DFT results

aluminum telluride (Al₂Te₃), sheet
functional: DFT-r2SCAN
heat of formation: -0.42 eV per atom

Cu₃SiTe (Pmmm)
functional: PET-OMAD-S (machine-learned potential)
heat of formation: 0.32 eV per atom

NbVTi2Si4 (Pmmm)
functional: PET-MAD-S 1.6 (machine-learned potential)
mean atomic volume: 14.3 Å³/atom

indium gallium phosphide (InGa₂P₃) (I4̄m2), sheared by +4.5% between the [100] and [001] axes
functional: HSE06@PBE
calculated lowest direct bandgap: 1.864 eV

Pb₅Ge₂Si₅ (Pmm2)
functional: PET-MAD-S 1.6 (machine-learned potential)
minimum optical phonon frequency ω_min at the Γ point (imaginary modes negative): 13.71 cm-1

lithium bismuthide (Li₃Bi) (P6₃/mmc), uniaxial strain ε = +0.8% along [112̄0]
functional: PET-OMat-S (machine-learned potential)
remark: without LO-TO splitting
ω_max(Γ): 389 cm-1

Mg₄SnSiO₈ (F4̄3m)
functional: DFT-PBEsol
remark: doubtful
directionally averaged hole effective mass (harmonic mean): 3.402 m_0

PtNi₂PdGe₂Si₂ (Pm)
functional: rSCAN
calculated band-gap energy: 0.00 eV

ruthenium vanadium oxide (Ru₃VO₆) (R3)
functional: DFT (LDA)
remark: doubtful
DOS within ~0.2 eV of EF: 0.644 states/eV per atom

indium gallium aluminum nitride (InGa₃Al₂N₆) (R3), (0001) plane strained biaxially by -3%
functional: DFT-PBEsol
directionally averaged hole effective mass (harmonic mean): 0.532 m_0
strain energy per atom: 28.20 meV/atom
average in-plane stress (tensile positive): -13.33 GPa

intermetallic AuMn (Pm3̄m)
functional: WC
remark: not the ground state
net spin moment: 2.05 μB per atom

gallium nitride (GaN) (P6̄m2), at 10 gigapascals
functional: DFT (LDA)
mean atomic volume: 9.3 Å³/atom
expt.: GaN (P63mc) at ambient pressure: volume = 11.52 Å³/atom (diffraction)

3R-MoSSe (R3m)
functional: DFT (LDA)
electron band mass: 0.57 m_0

B₂NAs (P6̄m2), lattice fixed to that of B₂NP
functional: rev-vdW-DF2
DOS within ~0.2 eV of EF: 0.010 states/eV per atom

PdSeS (Pca2₁), (001) plane strained biaxially by -1.5%
functional: DFT-PBEsol
calculated band-gap energy: 0.00 eV
expt.: unstrained PdSeS (PdS2 type): band gap = 0.65 eV

K2PbSnF6 (P4/mmm)
functional: DFT-r2SCAN
mean atomic volume: 21.1 Å³/atom

TaVO5 (Pm)
functional: DFT-PBEsol
mean atomic volume: 12.3 Å³/atom
expt.: TaVO5 (Pnma): volume = 16.19 Å³/atom (diffraction)

ordered Si₀.₅Sn₀.₅ (P3m1), (112̄0) plane strained biaxially by -1%
functional: GFN1-xTB (tight binding)
mean atomic volume: 27.0 Å³/atom

ZnSc2S4, sheet, on the lattice of ZnAl2S4
functional: DFT-PBE
mean nearest-neighbour distance: 2.395 Å
geometric thickness (center to center of the outermost atoms): 9.819 Å
mean distance between the Sc site and its first-shell neighbors: 2.513 Å

Fe2PtPd9 (P4/mmm)
functional: PET-OMat-S (machine-learned potential)
bulk modulus K: 150 GPa

silver palladium manganese arsenide (AgPdMn₂As₂) (P4̄m2)
functional: SevenNet-l3i5 (machine-learned potential)
remark: not the ground state
minimum optical phonon frequency ω_min at the Γ point (imaginary modes negative): 34.51 cm-1

TaSi₃Ge₄ (P4̄3m)
functional: GFN1-xTB (tight binding)
Hill-averaged Poisson ratio: 0.388
polycrystalline longitudinal sound velocity: 4.525 km s⁻¹
transverse wave speed cT in a polycrystalline solid: 1.935 km s⁻¹
Debye characteristic temperature from elastic data: 229.3 K

Sc₂MnGeTe₅ (P3m1)
functional: DFT-r2SCAN
max. atomic spin moment ms: 4.254 μ_B

strontium ruthenium niobium oxide (Sr₂RuNbO₆) (I4/m), uniaxial strain ε = -2% along [110]
functional: DFT-PBEsol
c-axis lattice parameter: 7.998 Å
ρ: 6.324 g/cm3
mean nearest-neighbour distance: 2.095 Å
smallest first-neighbour distance of strontium: 2.607 Å
distance from Sr to its farthest first-shell neighbor: 3.015 Å
average transverse strain: 0.429 %